compound; space group; method; remark; magnetic moment [μB per atom]; experiment
tetragonal Ir₆BeGa₄Si; P4mm; r2SCAN; -; 0.00; -
tetragonal BaEr₃Co₇Si₇; P4/nmm; r2SCAN; 4f moments left out; 0.00; -
monoclinic CsSc₃Te₅; P2₁/m; r2SCAN+rVV10; -; 0.00; -
rhombohedral AlVO₃; R3c; HSE06; -; 0.40; -
ZnGa3Ge2As3Te; P-3m1; r2SCAN; -; 0.00; -
orthorhombic Ni₁₁Pt₂₀Cu₄Au₄Zn₃; Cmmm; r2SCAN; the magnetic order is undecided; 0.37; -
orthorhombic cerium monosilicide (CeSi); Pnma; r2SCAN; the magnetic order is undecided; 0.00; saturation moment per atom = 0.875 μB (orthorhombic FeB-type, single crystal)
monoclinic K₃SrCaY₃Mn₄O₁₆; P2₁/m; r2SCAN; -; 0.00; -
monoclinic Ga₂TaSbO₈; Pc; r2SCAN; -; 0.00; -
orthorhombic stannous sulfate (SnSO₄); Pnma; r2SCAN; -; 0.00; -
rhombohedral Ti₁₃Sn₈N₇; R3m; r2SCAN; -; 0.00; -
trigonal strontium nickelate (SrNiO₃); P3̄c1; r2SCAN+U; -; 0.00; -